Calculated properties

At the mBEEF level, orthorhombic silver aluminium sulfide (Pna2$_1$) shows a calculated band-gap energy of 2.9 eV. When AgAlS2 (I-42d) is measured, the band gap is 3.13 eV (single crystal, room-temperature gap).